Calculations on As substituting for Ge in GeSi7 in Amm2 (1 in 4) with r2SCAN (remark: doubtful) yield a substitutional energy of 0.36 eV.
Calculations on MgTe(101̄0) surface in P6₄22 (6.5 Å film) with MS2 yield a CBM depth below vacuum of 3.23 eV.
Calculations on the (110) surface of WCu in P4/mmm (14.9 Å film) with PBE yield an average DOS within approximately ±0.2 eV of the Fermi level of 0.828 states/eV per atom.
With r2SCAN, we obtain for a (001) film of Co3Se4 (about 11 Å thick) an average DOS within approximately ±0.2 eV of the Fermi level of 0.534 states/eV per atom and a spin polarisation of the electronic states near the Fermi level of 0.42 %.
With LDA, we obtain for TaSbNbAsO₁₀ in Amm2 a hole eff. mass (directional harmonic avg.) of 1.721 m0.
Calculations on ZrSiGeO6 in P2 with revPBE yield an electron effective mass of 1.00 m0.
Calculations on a neutral tellurium monovacancy (VTe) (site 4 of 5) in ordered MoS₀.₅Se₀.₂₅Te₁.₂₅ in Pm (24-atom cell, from the pure elements) with r2SCAN+rVV10 (remark: doubtful: it includes the strain energy of another functional's geometry) yield a formation enthalpy of 2.48 eV.
Calculations on a two-dimensional (2D) nanosheet of BN with HSEsol yield an IP of 6.75 eV.
Calculations on NbCrC₂ in P6̄m2 with r2SCAN yield a heat of formation of -0.01 eV/atom.
Calculations on the (11-20) surface of B2CS in R3m (4.3 Å film) with PBEsol yield an E_vac − E_F of 4.79 eV.
With MACE-MPA-0 (machine-learned potential), we obtain for ordered AlSb₀.₇₅As₀.₂₅ in P4̄3m a mean atomic volume of 28.1 A^3/atom.
With PET-OMAD-S (machine-learned potential), we obtain for SiGe3 in P3m1 a mean atomic volume of 22.0 A^3/atom.
With HSE06@PBE, we obtain for the (110) surface of rock-salt SrSe in Fm-3m (15.4 Å film) an IP of 4.71 eV.
With PET-MAD-S 1.6 (machine-learned potential), we obtain for PdRuGeSi(100) surface in P2₁ (9.6 Å film) a surface energy γ of 1.53 J/m².
Calculations on Sr2GaVO6 in Fm-3m with PBEsol yield a crystal density of 5.740 g/cm3, an avg. NN distance r_NN of 2.051 Å, an a-axis lattice constant of 7.683 Å and an average distance from Sr to its 12 nearest neighbors of 2.717 Å.
With PBE, we obtain for a neutral F interstitial in MoB4 in Immm (25-atom cell, B-rich) a formation enthalpy of 2.68 eV.
Calculations on Mg substituting for Bi in a sheet of BiSbSeTe2 (1 in 4) with PBE yield an a-axis lattice constant of 4.241 Å, a b of 7.403 Å, a thickness between the outermost atoms of 7.213 Å, an average bond length at the dopant site (6 nearest neighbors) of 2.909 Å and a per-atom area change ΔA/A_0 of -1.421 %.
With revTPSS, we obtain for Fe₃Mn₃Sb₂P in P6̄ (remark: doubtful: it includes the strain energy of another functional's geometry) a heat of formation of -0.12 eV/atom.
Calculations on Al₄RuOs(100) surface in C2/m (16.7 Å film) with PBE (remark: doubtful: it includes the strain energy of another functional's geometry) yield a surface energy γ of 1.78 J/m².
With HSE06@PBE, we obtain for Hf₂LaKO₆(100) surface in I4̄2m (11.4 Å film) a CBM depth below vacuum of 1.55 eV.
Calculations on a neutral tin monovacancy (VSn) in SnGe₂SeTe₂ in P3m1 (24-atom cell) with PBE yield an average outward breathing displacement of the defect's nearest neighbours of 0.122 Å and a maximum host-atom displacement of 0.396 Å.
With LDA, we obtain for δ′-Ti₂N(001) surface (11.1 Å film) an average DOS within approximately ±0.2 eV of the Fermi level of 0.613 states/eV per atom.
With PBE, we obtain for the (100) surface of PdNiSi2 in Pmn21 (10.2 Å film) an average DOS within approximately ±0.2 eV of the Fermi level of 0.367 states/eV per atom.
With MACE-MPA-0 (machine-learned potential), we obtain for MnCdTe₂ in P3̄m1 (remark: not the ground state) a wavenumber of the lowest-lying optical phonon at the Brillouin zone centre (negative if imaginary) of 59.09 cm^-1.
Calculations on beta-SnF₂(001) surface (12.4 Å film) with PBEsol (remark: doubtful: the cells may differ in a second way, such as a distortion that only some of them made, so their differences needn't come from the stated change) yield an avg. NN distance r_NN of 2.089 Å, a height difference between the highest and lowest nuclei in the film of 11.49 Å and a closest atom–atom distance of 2.084 Å.
Calculations on orthorhombic CrAs(100) surface (5.6 Å film) with LDA (remark: doubtful: the cells may differ in a second way, such as a distortion that only some of them made, so their differences needn't come from the stated change) yield a total magnetic moment per atom of 1.31 Bohr magnetons per atom.
With BLYP, we obtain for ordered Sc₀.₅Al₀.₅N(010) surface in C2/m (6.0 Å film) (remark: doubtful: it includes the strain energy of another functional's geometry) a surface energy γ of 2.25 J/m².
Calculations on willemite-II Si3N4 in I-43d with r2SCAN+rVV10 yield a theoretical maximum gap around the Fermi energy of 4.718 eV and a theoretical ε(lowest unoccupied) − ε(highest occupied) of 4.718 eV. In the lab, Si3N4 (amorphous) shows a band gap of 5.0 eV (stoichiometric).
Calculations on ordered Ta₀.₅Nb₀.₅Sb in Imm2 with PW91 yield a theoretical ε(lowest unoccupied) − ε(highest occupied) of 0.000 eV.
Calculations on ThOS(100) surface in P4/nmm (5.9 Å film) with TPSS yield a theoretical direct gap E_g,dir of 2.562 eV. Experiment gives bulk ThOS (P4/nmm) a band gap of 2.22 eV (single crystal, single-crystal optical absorption).
With PBEsol, we obtain for N substituting for O in NbOCl3 in P-421m (12.5% N) a M_tot per cell of 1 μ_B and a maximum atom-resolved spin moment of 0.755 μ_B.
With MACE-MPA-0 (machine-learned potential), we obtain for W₃V₂TiN₆ in Imm2 a Voigt–Reuss–Hill shear modulus of 157.6 GPa, an E_VRH of 412.1 GPa, a highest Gamma-point phonon wavenumber of the calculated cell of 491.5 cm^-1, a ΔE_mix vs. Imm2 VWN₂ and Imm2 TiWN₂ of -1.585 meV/atom, a Voigt-Reuss-Hill Poisson ratio ν_VRH of 0.308 and a longitudinal wave velocity of the polycrystalline aggregate of 7.038 km/s.